DFT results

DFT-r2SCAN predicts that MgZn2O3 (space group Imm2) has an E_f of -2.04 eV atom⁻¹.

DFT-r2SCAN predicts that ZnSe has an E_f of -0.85 eV atom⁻¹. In experiments on it, the formation enthalpy is -163 kJ/mol (stilleite).

DFT-r2SCAN gives ZnO an E_f of -1.64 eV atom⁻¹. Experimentally, it has a formation enthalpy of -348.3 kJ/mol (zincite, 298 K).

DFT-r2SCAN predicts that cubic perovskite CsGeCl3 has an E_f of -1.50 eV atom⁻¹.

DFT-r2SCAN gives KNbO3 (space group P4mm) an E_f of -2.78 eV atom⁻¹. Experimentally, KNbO3 (orthorhombic perovskite, Amm2) has a formation enthalpy of -1336 kJ/mol (powder, 298 K, oxide melt solution calorimetry with thermochemical cycle).

DFT-r2SCAN predicts that RbNbO3 (space group R3m) has an E_f of -2.70 eV atom⁻¹.

r²SCAN+rVV10 gives RbNa2Bi (space group Fm-3m) an E_f of -0.51 eV atom⁻¹.

DFT-r2SCAN predicts that ordered Mg0.5Zn0.5O (space group P3m1) has an E_f of -2.25 eV atom⁻¹.

DFT-r2SCAN predicts that EuH2 (space group Pnma) has an E_f of -0.68 eV atom⁻¹.